Simulation summary

Within r2SCAN, a selenium substitutional on sulfur (next to 4 Sc) in AgS8Sc5 (I-4m2) (1 in 16) is found to have a calculated widest gap near the Fermi level of 1.720 eV and a calculated gap between filled and empty levels of 1.720 eV.
A strontium substitutional on calcium (site 1 of 2) in AgCa2O6Ru (R3) (1 in 14) was studied in HISS (remark: doubtful: the cell isn't fully relaxed), where its calculated widest gap near the Fermi level equals 1.775 eV, its calculated gap between filled and empty levels equals 1.775 eV, its net spin moment of the cell equals 7 μB and its largest spin moment on one atom equals 1.782 μB.
A copper substitutional on zinc in Hg3Te5Zn2 (Cm) (1 in 6) was studied in r²SCAN+D3(BJ)-ATM, where its calculated widest gap near the Fermi level equals 0.268 eV and its calculated gap between filled and empty levels equals 0.000 eV.
Within LMBJ, a nitrogen substitutional on sulfur in CdNa2STe (P3m1) (25% N) is found to have a calculated widest gap near the Fermi level of 2.345 eV and a calculated gap between filled and empty levels of 2.345 eV.
Within HSE06, neutral barium on the strontium site in BaCrF8Sr2 (P-1) (36-atom cell) is found to have a calculated widest gap near the Fermi level of 4.672 eV, a calculated gap between filled and empty levels of 4.672 eV, a net spin moment of the cell of 12 μB and a largest spin moment on one atom of 3.297 μB.
Within PBEsol+D3, a silver substitutional on calcium (4-fold site) in Ca3F2Sn (Cmcm) (1 in 12) is found to have a calculated widest gap near the Fermi level of 0.690 eV and a calculated gap between filled and empty levels of 0.000 eV.
Within HSE06, a neutral indium-site vacancy (next to 4 P) in AsIn4P3 (Pmm2) (32-atom cell) (remark: doubtful: the moment doesn't fit the electron count, so bands are partly filled on this k-mesh) is found to have a calculated widest gap near the Fermi level of 0.278 eV, a calculated gap between filled and empty levels of 0.000 eV, a net spin moment of the cell of 1.5 μB and a largest spin moment on one atom of 0.317 μB.
Within LC-ωPBE, a tin substitutional on germanium in AsGePZn (I212121) (1 in 8) is found to have a calculated widest gap near the Fermi level of 5.912 eV and a calculated gap between filled and empty levels of 5.912 eV.
Within DD-RSH-CAM, a mercury substitutional on zinc (site 1 of 3) in CdMgS8Zn6 (P-42m) (1 in 12) is found to have a calculated widest gap near the Fermi level of 3.604 eV and a calculated gap between filled and empty levels of 3.604 eV.
Within r2SCAN, a neutral Li vacancy in NaLiTa2S4 (P-3m1) (72-atom cell) is found to have a calculated widest gap near the Fermi level of 0.773 eV and a calculated gap between filled and empty levels of 0.000 eV.
Within r2SCAN, a bismuth substitutional on germanium (site 2 of 2) in Ge2MgO6Sn (R3) (1 in 8) (remark: doubtful: the moment doesn't fit the electron count, so bands are partly filled on this k-mesh) is found to have a calculated widest gap near the Fermi level of 2.329 eV and a calculated gap between filled and empty levels of 0.000 eV.
CGe4Si5 (I-4) was studied in LDA, where its calculated widest gap near the Fermi level equals 0.535 eV and its calculated gap between filled and empty levels equals 0.535 eV.
Lu substituting for La in rhombohedral LaAlO3 (R-3c) (1 in 8) was studied in revPBE0+SOC, where its calculated widest gap near the Fermi level equals 6.577 eV and its calculated gap between filled and empty levels equals 6.577 eV. In the lab, undoped LaAlO3 (R-3c) shows a band gap of 5.6 eV (single crystal, optical measurement).
Within HSE06, a nickel substitutional on copper in stannite copper cadmium tin selenide (I-42m) (1 in 8) is found to have a calculated widest gap near the Fermi level of 0.412 eV, a calculated gap between filled and empty levels of 0.412 eV, a net spin moment of the cell of 1 μB and a largest spin moment on one atom of 0.947 μB. When undoped Cu2CdSnSe4 (stannite, I-42m) is measured, the band gap is 0.94 eV (direct).
Within DD-RSH-CAM, stibnite diantimony trisulfide (Pnma) is found to have a calculated widest gap near the Fermi level of 1.769 eV and a calculated gap between filled and empty levels of 1.769 eV. When it is measured, the band gap is 1.78 eV (direct).
Within AM05, neutral selenium on the lead site (site 5 of 5) in Mg2Pb5S5Se2 (Cm) (42-atom cell) is found to have a calculated widest gap near the Fermi level of 0.411 eV and a calculated gap between filled and empty levels of 0.411 eV.
Within PBEsol, AlGaIn2P4 (Pm) is found to have a calculated widest gap near the Fermi level of 1.190 eV and a calculated gap between filled and empty levels of 1.190 eV. In the lab, Al0.25Ga0.25In0.5P (alloy, F-43m) shows a band gap of 2.25 eV (disordered alloy, at direct-indirect crossover composition).
Within TASK, a sulfur substitutional on tellurium in a sheet of Se4Te2Zr3 (16.7% S) is found to have a calculated widest gap near the Fermi level of 0.742 eV and a calculated gap between filled and empty levels of 0.742 eV.
A neutral phosphorus-site vacancy (site 1 of 5) in As2In7P5 (P1) (28-atom cell) was studied in r²SCAN-L, where its calculated widest gap near the Fermi level equals 0.203 eV and its calculated gap between filled and empty levels equals 0.000 eV.
Ba3NiO9Ru2 (P-3m1) was studied in r²SCAN-L (remark: not the ground state), where its calculated widest gap near the Fermi level equals 0.298 eV and its calculated gap between filled and empty levels equals 0.298 eV.
Neutral aluminum on the niobium site in aluminum orthoniobate (F-43m) (24-atom cell) was studied in PBEsol, where its calculated widest gap near the Fermi level equals 4.336 eV and its calculated gap between filled and empty levels equals 0.000 eV.
A neutral uranium-site vacancy (site 1 of 2) in tricalcium uranate (R-3) (40-atom cell) was studied in r2SCAN (remark: doubtful), where its calculated widest gap near the Fermi level equals 1.387 eV.
tetragonal strontium hafnium oxide (I4/mcm) was studied in AK13, where its calculated widest gap near the Fermi level equals 4.943 eV and its calculated gap between filled and empty levels equals 4.943 eV. In the lab, SrHfO3 (cubic perovskite, Pm-3m) shows a band gap of 6.1 eV.
An indium substitutional on cadmium (site 1 of 2) in Cd2HgTe5Zn2 (Cm) (1 in 6) was studied in HSE06, where its calculated widest gap near the Fermi level equals 0.740 eV and its calculated gap between filled and empty levels equals 0.000 eV.
GaIn7Se5Te3 (P3m1) was studied in HSE06+D3(BJ), where its calculated widest gap near the Fermi level equals 0.676 eV and its calculated gap between filled and empty levels equals 0.676 eV.
A tantalum substitutional on lanthanum (site 1 of 2) in bixbyite lanthanum sesquioxide (1 in 16) was studied in r2SCAN, where its calculated widest gap near the Fermi level equals 3.304 eV and its calculated gap between filled and empty levels equals 0.000 eV. As measured, La2O3 (C-form, Ia-3) has an optical gap of 5.6 eV (film, onset of strong absorption, UV absorption edge).
An iron substitutional on selenium (site 2 of 2) in BaO12Sc2Se4 (P-1) (1 in 8) was studied in r2SCAN, where its calculated widest gap near the Fermi level equals 1.692 eV and its calculated gap between filled and empty levels equals 1.692 eV.
Neutral scandium on the gallium site (site 1 of 2) in GaInN3Sc (Cm) (36-atom cell) was studied in B1WC, where its calculated widest gap near the Fermi level equals 2.547 eV and its calculated gap between filled and empty levels equals 2.547 eV.
An iron substitutional on molybdenum in wolframite-type magnesium molybdate (1 in 4) was studied in DD-r²SCANH, where its calculated widest gap near the Fermi level equals 1.736 eV, its calculated gap between filled and empty levels equals 1.256 eV, its net spin moment of the cell equals 2 μB and its largest spin moment on one atom equals 2.623 μB. Experiment gives MgMoO4 (C2/m) an optical gap of 4.97 eV (the energy at which the edge's Urbach tails converge, from 100 to 500 K, by optical absorption, on a single crystal).
Within r²SCAN0, an arsenic substitutional on aluminum in sodalite-type C4A3 (16.7% As) is found to have a calculated widest gap near the Fermi level of 5.687 eV and a calculated gap between filled and empty levels of 5.687 eV.
Within BEEF-vdW, a zirconium substitutional on strontium in cubic strontium titanium trioxide (Pm-3m) (1 in 8) (remark: doubtful: the moment doesn't fit the electron count, so bands are partly filled on this k-mesh) is found to have a calculated widest gap near the Fermi level of 2.087 eV and a calculated gap between filled and empty levels of 0.000 eV. As measured, undoped SrTiO3 (cubic perovskite, Pm-3m) has a band gap of 3.2 eV.
Within vdW-DF-C09, a calcium substitutional on hafnium in ferroelectric orthorhombic hafnium(IV) oxide (1 in 8) is found to have a calculated widest gap near the Fermi level of 3.684 eV and a calculated gap between filled and empty levels of 0.269 eV. Experiment gives undoped HfO2 (phase not stated) a band gap of 5.68 eV.